First-principles data

At the SevenNet-0+D3(BJ) (machine-learned potential) level, stannite-type CZGSe (+2% biaxial (100) strain at constant perpendicular cell length) shows an elastic strain energy of 7.216 meV atom⁻¹ and an average in-plane stress (tensile positive) of 2.545 GPa.

At the PET-MAD-S 1.6 (machine-learned potential) level, U4B3C5 (space group Pmm2) (uniaxial [100] strain of +1.2%) shows an elastic strain energy of 1.167 meV atom⁻¹ and a uniaxial stress (tension positive) of 2.730 GPa.

At the r²SCAN+D3(BJ) level, Ti2WS4Se2 (space group Cm) shows an electronic DOS in a window of about ±0.2 eV centered on the Fermi energy of 0.447 states/eV per atom.

At the MACE-MPA-0 (machine-learned potential) level, Pt5InGe (platinum indium germanide) (space group P4/mmm) shows a shear modulus (VRH average) of 55.79 GPa, a Hill-averaged Young's modulus of 152.5 GPa, an elastic constant C11 of 252.0 GPa, an elastic constant C12 of 170.0 GPa, an elastic constant C13 of 158.0 GPa and an elastic constant C33 of 244.8 GPa.

According to LDA, FePt2Ga intermetallic (space group I4/mmm) has a net magnetic moment μ of 0.79 μB per atom.

According to r2SCAN, Cs2NaYbCl6 (space group Fm-3m) (+1.2% biaxial strain in the (001) plane) (remark: 4f levels left out) has an elastic strain energy of 0.971 meV atom⁻¹ and an average in-plane stress (tensile positive) of 0.564 GPa.

At the r2SCAN level, SnPb4SeTe4 (space group I4/mmm) shows an electron band mass of 0.25 m_e.

According to PBEsol, Zn2Hg2SSe3 (space group P3m1) (biaxially strained by +1.6% in the (0001) plane) has an elastic strain energy of 3.370 meV atom⁻¹ and an average in-plane stress (tensile positive) of 1.518 GPa.

At the PET-MAD-S 1.6 (machine-learned potential) level, famatinite Cu3SbS4 (space group I-42m) (+1.6% uniaxial strain along [110], other dimensions held) shows an elastic strain energy of 1.899 meV atom⁻¹ and a uniaxial stress (tension positive) of 1.928 GPa.

At the PBEsol level, MnCoGe (manganese cobalt germanide) (space group P-62m) shows an elastic constant C13 of 158.6 GPa, an elastic constant C33 of 224.2 GPa, an elastic constant C44 of 93.00 GPa, a maximum site-projected spin moment of 3.118 μB, a Poisson's ratio ν_H in the Hill approximation of 0.337 and a polycrystalline P-wave velocity of 5.558 km/s. In the lab, MnCoGe (hexagonal Ni2In-type, P63/mmc) shows an ordered moment of 2.4 μB (for Mn, NMR).

At the MS-PBEl level, IrRhNi2Al4 intermetallic (space group R-3m) shows a cell volume per atom of 12.8 A^3/atom.

According to ωB97X, NaBiPb2O6 (sodium bismuth lead oxide) (space group C2/m) has a theoretical band gap of 5.84 eV.

At the RPA@r²SCAN level, WMoCo2 intermetallic (space group P4/mmm) shows an enthalpy of formation of 0.12 eV atom⁻¹.

According to SCAN+rVV10, MoPtSe3Te (space group Cm) has an electronic DOS in a window of about ±0.2 eV centered on the Fermi energy of 0.699 states/eV per atom.

According to HSE06, LiBaCa3B3N6 (space group R-3m) has a theoretical smallest valence-to-conduction band gap at the same k-point of 4.370 eV.

At the PBEsol level, Ba3Zn2Sn4 (space group C2/m) (-1% biaxial strain in the (001) plane) shows a cell volume per atom of 31.0 A^3/atom.

At the LDA level, WSSe (space group P3m1) (ordered P3m1 structure with 20% unlike-atom pairs) (remark: doubtful: it includes the strain energy of another functional's geometry) shows an enthalpy of formation of -0.81 eV atom⁻¹.

At the MACE-MPA-0 (machine-learned potential) level, D03 trimanganese silicide (biaxially strained by -0.5% in the (001) plane) shows an elastic strain energy of 0.357 meV atom⁻¹ and an average in-plane stress (tensile positive) of -1.055 GPa.

At the B3PW91 level, kaliochalcite (KH3Cu2S2O10) shows a net magnetic moment μ of 0.11 μB per atom.

At the PBEsol level, NiVO4 (nickel vanadium oxide) (space group Imma) (biaxially strained by +1.2% in the (001) plane) (remark: doubtful) shows a cell volume per atom of 9.4 A^3/atom.

At the r2SCAN level, C10H20MgO12 (space group P-1) (1.5 GPa) shows a theoretical smallest valence-to-conduction band gap at the same k-point of 3.357 eV.

According to EAM (force field), Cu2Ag intermetallic (space group I4/mmm) has an elastic constant C44 of 61.08 GPa, a Poisson's ratio ν_H in the Hill approximation of 0.401, a polycrystalline P-wave velocity of 4.048 km/s, a transverse elastic wave velocity in the polycrystal of 1.647 km/s and an elastic Debye temperature θ_D of 230.2 K.

According to r²SCAN-L, LaAlSi2 (lanthanum aluminum silicide) (space group P-3m1) has an electronic DOS in a window of about ±0.2 eV centered on the Fermi energy of 0.301 states/eV per atom.

At the r2SCAN level, LaNi2Ga intermetallic (space group P63/mmc) shows a frequency of the lowest Γ-point optical mode (negative values denote imaginary frequencies) of 46.31 1/cm.

According to HSE06, HfTaNb2Ni4Si8 (space group I4mm) (spins ferromagnetic) has an electronic DOS in a window of about ±0.4 eV centered on the Fermi energy of 0.230 states/eV per atom, a spin polarisation in the vicinity of the Fermi level of -17.71 % and a maximum site-projected spin moment of 0.581 μB.

According to r2SCAN, La2Cr2C3 (lanthanum chromium carbide) (space group C2/m) has a unit cell dimension a of 10.37 Å, a unit cell dimension b of 3.595 Å, a c-axis lattice parameter of 5.900 Å, a mass density of 6.521 g cm⁻³, a mean nearest-neighbour distance of 2.114 Å and a ∠(a, c) of the conventional cell of 104.6 deg.

At the PET-OMat-S (machine-learned potential) level, Zr2Co3NiSi4 (zirconium cobalt nickel silicide) (space group C222) (remark: without LO-TO splitting) shows a highest optical phonon frequency at Γ of 479 1/cm.

At the WC level, Pt5CuP (platinum copper phosphide) (space group P4/mmm) shows an electronic DOS in a window of about ±0.2 eV centered on the Fermi energy of 0.788 states/eV per atom.

According to PBEsol, Ca2HfBiO6 (calcium hafnium bismuth oxide) (space group R3) (under uniaxial strain of +3% in the [1-100] direction, other dimensions fixed) has an electronic DOS in a window of about ±0.2 eV centered on the Fermi energy of 0.385 states/eV per atom, an elastic strain energy of 8.411 meV atom⁻¹ and a uniaxial stress (tension positive) of 6.711 GPa.

According to vdW-DF, ZrTeSe (space group P-3m1) (same cell size and shape as PdTeSe) has an electronic DOS in a window of about ±0.4 eV centered on the Fermi energy of 0.365 states/eV per atom.

At the r2SCAN level, MgY2SiO6 (space group R-3) shows a cell volume per atom of 10.2 A^3/atom.

According to HSEsol, TlAlPo2 (space group I4/mcm) (biaxially strained by +1.5% in the (001) plane) has a theoretical smallest valence-to-conduction band gap at the same k-point of 0.684 eV and a median optical transition energy E_med of 3.458 eV.